BI3 (P63/m): calculated and measured properties

Formation energy. In the lab it is -11.3 kcal/mol, or -0.123 eV/atom (formation enthalpy, hydrolysis solution calorimetry) and -37 kJ/mol, or -0.0959 eV/atom (formation enthalpy). Calculations give -0.08 eV/atom with r2SCAN+D4, -0.106 eV/atom with r²SCAN, -0.007 eV/atom with rev-vdW-DF2, -0.045 eV/atom with HSE06+D3 and -0.069 eV/atom with r2SCAN+rVV10.

Volume. Experiment gives 38.96 Å³/atom (diffraction) and 38.48 Å³/atom (diffraction). Calculations give 42.51 Å³/atom with r²SCAN, 39.11 Å³/atom with r2SCAN+D3(BJ), 37.73 Å³/atom with rev-vdW-DF2, 36.24 Å³/atom with vdW-DF-C09, 37.95 Å³/atom with r2SCAN+rVV10, 37.91 Å³/atom with PET-OMat-S+D3(BJ) (machine-learned potential), 33.71 Å³/atom with LDA, 39.56 Å³/atom with r2SCAN+D4, 37.22 Å³/atom with rVV10 and 36.33 Å³/atom with HSE06+D3.

Lattice constant c. Experiment gives 7.364 Å (diffraction), 7.261 Å (diffraction), 7.46 Å (hexagonal, powder, Debye-Scherrer X-ray diffraction) and 7.544 Å (BCl3 type). Calculations give 7.698 Å with HSE06+D3.